Simulation summary

rock-salt AgBr (Fm-3m) | optB86b-vdW | computed E_g (direct): 2.49 eV; vs measured: AgBr (phase not stated): smallest direct gap 4.44 eV (4.2 K, exciton peak plus binding energy, optical absorption)
CsCl-type AgLa | revTPSS | shear modulus of a randomly oriented polycrystal: 14.9 GPa | Young's modulus (isotropic average): 41.0 GPa | ν_iso: 0.379 | C11: 65.4 GPa | C12: 51.9 GPa | C13: 51.9 GPa; vs measured: C11 60.3 GPa (270 K, elastic constant measurement), C12 43.2 GPa (270 K, elastic constant measurement)